With r2SCAN+D3(BJ), we obtain for TiPtS2Se2 in P-3m1, no. 164 (pressure: 6 GPa) a density of states within about 0.2 eV of the Fermi level of 0.202 states/eV per atom.
With MS-PBEl, we obtain for PtPdAgAl in P4mm a volume of 15.0 Å³ per atom.
With r2SCAN meta-GGA, we obtain for NbW3MoC5 in P3m1 a lattice constant a of 2.935 Å, a lattice constant c of 14.22 Å, a density of 12.53 g/cm³ and a mean distance to the nearest neighbour of 2.194 Å.
Calculations on TiTe4 in P4/mcc, no. 124 with HSE06 hybrid DFT yield a theoretical band gap of 0.00 eV.
Calculations on ZnAl2O4 (zinc aluminate) in Imma, no. 74 with HSEsol yield a theoretical smallest direct gap of 5.119 eV.
Calculations on MgMn3OTe3 in C2 with HSE06 hybrid DFT (remark: doubtful: the gap is so narrow that the bands may be crossed or inverted) yield a theoretical band gap of 0.13 eV.
With PBEsol+D3(BJ), we obtain for InAl3AsBi3 in R3m, no. 160 (remark: doubtful: it includes the strain energy of another functional's geometry) an energy of formation of 0.12 eV per atom.
With GFN1-xTB (tight binding), we obtain for WHfMo2S8 in P-6m2, no. 187 (remark: doubtful: it relaxed to a cell whose proportions differ from the given one's by over 8%) a volume of 18.4 Å³ per atom.
With r2SCAN meta-GGA, we obtain for ordered SnSe1.75S0.25 in Cm, no. 8 (remark: doubtful) a mean electron mass of 0.31 electron masses.
Calculations on Li2Ca4PNSe2 in I4/mmm with vdW-DF yield an energy of formation of -1.40 eV per atom.
With r2SCAN meta-GGA, we obtain for CaGa3Al4 in P4/mmm, no. 123 a resistivity at 300 K of 19.4 μΩ cm.
With rVV10, we obtain for CaZr2Pt2 in I4/mmm, no. 139 an energy of formation of -0.83 eV per atom.
Calculations on Ga3Al2BAs6 in P3m1, no. 156 with PET-OMAD-S (machine-learned potential) yield a volume of 21.2 Å³ per atom.
With DFT (PBEsol), we obtain for NaCaLuH6 in P-6, no. 174 (-1.5% biaxial strain parallel to (0001), zero out-of-plane strain) a lowest optical phonon at the zone centre (negative if imaginary) of 55.23 cm⁻¹, a mean electronic relative permittivity of 4.821, a long-wavelength refractive index (mean over directions) of 2.196 and a birefringence (extraordinary less ordinary index) of 0.024.
Calculations on ordered Mg0.75Zn0.25Au in P4/mmm, no. 123 with r2SCAN meta-GGA yield a volume of 17.0 Å³ per atom.
Calculations on TiSe2 (titanium(IV) selenide) in Pbcn, no. 60 ((001) biaxial strain, ε = -1.6%) with r2SCAN meta-GGA yield a lowest optical phonon at the zone centre (negative if imaginary) of 71.18 cm⁻¹.
With WC, we obtain for VOsPt2 in P4/mmm, no. 123 (remark: doubtful: it includes the strain energy of another functional's geometry) an energy of formation of -0.28 eV per atom.
With DFT (PBEsol), we obtain for Pb2MgN6C6O6 in R-3, no. 148 (remark: doubtful: the cell isn't fully relaxed) a lowest optical phonon at the zone centre (negative if imaginary) of 59.13 cm⁻¹, a mean electronic relative permittivity of 4.512, a long-wavelength refractive index (mean over directions) of 2.124 and a birefringence (extraordinary less ordinary index) of -0.459.
Experiment gives ZnMoO4 (P2/c) a highest zone-centre phonon of 878 cm⁻¹ (powder, FT-Raman). Calculations on wolframite-type zinc molybdenum oxide with HSE06 hybrid DFT (remark: without LO-TO splitting) yield a top optical phonon of 917 cm⁻¹.
With r2SCAN meta-GGA, we obtain for TaIrCu4 in F-43m, no. 216 an energy of formation of -0.17 eV per atom.
With r2SCAN meta-GGA, we obtain for K2AgSbO4 in I-4, no. 82 ((001) biaxial strain, ε = -1%) (remark: without LO-TO splitting) a top optical phonon of 702 cm⁻¹.
With HSE06 hybrid DFT, we obtain for ordered Zr0.5Ti0.5B2 in P6/mmm, no. 191 (superlattice with a 2 + 2 repeat) a density of states within about 0.4 eV of the Fermi level of 0.098 states/eV per atom.
With PET-MAD-S 1.6+D3(BJ) (machine-learned potential), we obtain for Mg5Zn2O7 in I4/mmm a lowest optical phonon at the zone centre (negative if imaginary) of 99.96 cm⁻¹, a mean lattice thermal conductivity at 300 K of 19.21 W/(m K), a lattice thermal conductivity across the c axis at 300 K of 22.48 W/(m K) and a mean lattice thermal conductivity at 300 K with a single isotope of each element of 19.93 W/(m K).
With r2SCAN meta-GGA, we obtain for Ba2Mg2Bi2O in P63/mmc a density of 6.028 g/cm³, a mean distance to the nearest neighbour of 2.593 Å, a lattice constant a of 4.858 Å, a lattice constant c of 20.41 Å and a mean distance from the Bi site to its 3 nearest neighbours of 2.940 Å.